Calculated properties

| Formula | Symmetry | System | Theory | Remark | Result | experiment |
|---|---|---|---|---|---|---|
| Ba$_{2}$TiSnO$_{6}$ | #225 | -2.4% biaxial strain in the (001) plane | r²SCANh | - | calculated smallest direct gap 4.536 eV | - |
| ScGe$_{2}$SbS$_{5}$ | - | isolated sheet, -2% biaxial strain in its plane | PET-MAD-S 1.6 (machine-learned potential) | - | energy relative to the unstrained cell 5.723 meV/atom; mean in-plane stress, positive in tension -3.369 N/m | - |
| NaLiLa$_{2}$Hf$_{4}$O$_{12}$ | #1 | - | WC | doubtful: it includes the strain energy of another functional's geometry | formation energy -3.3 eV per atom | - |
| BaPbZr$_{2}$O$_{6}$ | #121 | - | r2SCAN | - | hole mass (harmonic mean over directions) 1.219 m_e | - |
| AgCuCr$_{2}$O$_{4}$ | #12 | - | PBE+rVV10L+U | doubtful | electron effective mass 0.74 electron masses | - |
| Ba$_{3}$Al$_{2}$TiO$_{8}$ | #8 | +1% biaxial strain in the (001) plane | MACE-MPA-0 (machine-learned potential) | - | energy relative to the unstrained cell 1.104 meV/atom; mean in-plane stress, positive in tension 1.115 GPa | - |
| Bi4GaAlSb6 | Pm | - | PBE | - | density of states within about 0.4 eV of the Fermi level 0.331 states/eV per atom | - |
| CdZn$_{3}$O$_{4}$ | #156 | - | PBE+D3 | - | calculated smallest direct gap 0.193 eV | CdZn3O4 (alloy, P63mc): band gap 2.46 eV (film, near-band-edge luminescence) |
| CoNiCuAl$_{3}$ | #99 | - | PBEsol | - | magnetic moment 0.1 μB per atom | - |
| Sc$_{4}$GaAl$_{2}$N$_{7}$ | #160 | - | PET-OMat-S+D3(BJ) (machine-learned potential) | - | elastic constant C44 117.2 GPa | - |
| CrP | I4/mmm | - | LDA | - | volume 13 Å³ per atom | CrP (Pnma): volume 12.47 Å³/atom (diffraction) |
| Hf$_{2}$MoN$_{3}$ | #164 | +1.2% biaxial strain in the (0001) plane | r2SCAN | - | lattice constant a 3.236 Å; lattice constant c 7.399 Å; density 12.24 g/cm³; mean distance to the nearest neighbour 2.206 Å; shortest distance from N to its first shell of neighbours 2.171 Å; longest distance from N to its first shell of neighbours 2.306 Å | - |
| TaNbSe$_{5}$ | #107 | at 8 GPa | r2SCAN | - | density of states within about 0.2 eV of the Fermi level 0.735 states/eV per atom | - |
| SnGeTe$_{2}$ | #6 | +2% biaxial strain in the (001) plane | PBE | - | volume 32 Å³ per atom | - |
| CuScSbCl | #160 | - | PBE+D3(BJ) | - | formation energy -0.7 eV per atom | - |
| MgZnO$_{2}$ | #166 | -1.5% uniaxial strain along [0001] | PBE+U+D3(BJ)-ATM | - | energy relative to the unstrained cell 1.900 meV/atom; uniaxial stress, positive in tension -4.107 GPa | - |
| GaBP$_{2}$ | #160 | -1% biaxial strain in the (0001) plane | PET-OMAD-S (machine-learned potential) | - | volume 15 Å³ per atom | - |
| fluorite-type SiO2 | Fm-3m | - | rVV10 | - | formation energy -1.6 eV per atom | SiO2 (alpha quartz, P3121): formation enthalpy -910.94 kJ/mol, or -3.1471 eV/atom |
| Al$_{4}$P$_{3}$As | #8 | -2.4% uniaxial strain along [010] | PBE | - | electron effective mass 0.33 electron masses | - |
| ZrIr$_{4}$In | #216 | - | PET-OMat-S (machine-learned potential) | without LO-TO splitting | highest zone-center phonon 254 cm⁻¹ | - |
| rock-salt aluminium nitride | - | at 10 GPa | GW (G₀W₀@PBE) | - | calculated smallest direct gap 7.623 eV | AlN (F-43m): smallest direct gap 5.93 eV (film, spectroscopic ellipsometry) |
| L12 NiAu$_{3}$ | - | - | EAM (force field) | - | bulk modulus 164 GPa | - |
| Zr$_{2}$WMoN$_{4}$ | #8 | -1% biaxial strain in the (001) plane | PET-OMAD-S (machine-learned potential) | - | energy relative to the unstrained cell 4.011 meV/atom; mean in-plane stress, positive in tension -5.870 GPa | - |
| Ta$_{2}$Mo$_{2}$O$_{11}$ | #166 | at 2 GPa | HSE03 | - | calculated smallest direct gap 3.802 eV | - |
| scandium orthoniobate | #31 | -3% uniaxial strain along [001] | HSE06 | - | calculated band gap 3.7 eV | unstrained ScNbO4 (monoclinic wolframite-type, P2/c): band gap 4.8 eV (powder, UV-vis diffuse reflectance) |
| Hf$_{2}$Ag | #139 | - | PBEsol | - | density of states within about 0.2 eV of the Fermi level 0.416 states/eV per atom; mean Fermi velocity 4.686 10⁵ m/s | - |
| NaPb$_{3}$ | #123 | -2.25% biaxial strain in the (110) plane | r²SCAN+rVV10 | doubtful | density of states within about 0.2 eV of the Fermi level 0.466 states/eV per atom; mean Fermi velocity 6.172 10⁵ m/s; energy relative to the unstrained cell 4.157 meV/atom | - |
| magnesium silicon diphosphide | #33 | - | PBEsol | - | volume 21 Å³ per atom | MgSiP2 (I-42d): volume 20.65 Å³/atom (diffraction) |
| O3-NaScO2 | R-3m | +3% biaxial strain in the (0001) plane | PBEsol | - | volume 12 Å³ per atom | unstrained NaScO2 (R-3m): volume 11.77 Å³/atom (diffraction) |
| CaCd$_{2}$As$_{2}$ | #164 | +3% biaxial strain in the (0001) plane | LAK | doubtful: the result may have an error that comes from the set-up or the analysis | lowest optical phonon at the zone centre (negative if imaginary) -87.49 cm⁻¹ | - |
| cubic BaNbO$_{3}$ | - | - | r2SCAN | - | density of states within about 0.2 eV of the Fermi level 0.251 states/eV per atom; shear modulus (Hill average) 96.87 GPa; Young's modulus (Hill average) 247.5 GPa; elastic constant C11 340.1 GPa; elastic constant C12 107.9 GPa; elastic constant C44 85.80 GPa | - |
| TiSnTaS$_{6}$ | - | isolated sheet | r2SCAN | - | formation energy -1.0 eV per atom | - |